Calculated properties

1. Au4Zn3 intermetallic (I4/mmm, #139): PET-OMat-S (machine-learned potential) volume per atom 16.8 Å³/atom
2. rocksalt ZnO, uniaxially strained by -0.5% along [111]: PBEsol+D4 theoretical minimum vertical band gap 2.404 eV [experiment: unstrained ZnO (P63mc): band gap = 3.4 eV]
3. CdHfN2 (I-42d): DFT-r2SCAN CBM effective mass 0.47 m0
4. Mo2SSeTe2 (R3m, #160), (0001) biaxial strain, ε∥ = +2.4%, ε⊥ = 0: r²SCAN+rVV10 mean distance to the closest neighbouring atom 2.581 Å, shortest Se nearest-neighbour distance 2.555 Å, maximum distance from Se to its first-shell neighbors 2.555 Å
5. indium aluminum phosphide (InAl5P6) (C222, #21): DFT-r2SCAN theoretical minimum vertical band gap 1.976 eV
6. HfSnPtSe6 (P312): vdW-DF hole effective mass (harmonic mean over directions) 1.044 m0
7. manganese palladium platinum oxide (MnPd2PtO6) (Cmmm, #65), (001) biaxial strain, ε = +1.5%: DFT-PBEsol frequency of the lowest Γ-point optical mode (negative values denote imaginary frequencies) -108.6 cm⁻¹
8. Cs3TeO4F (P-43m, #215): DFT-PBEsol CBM effective mass 0.73 m0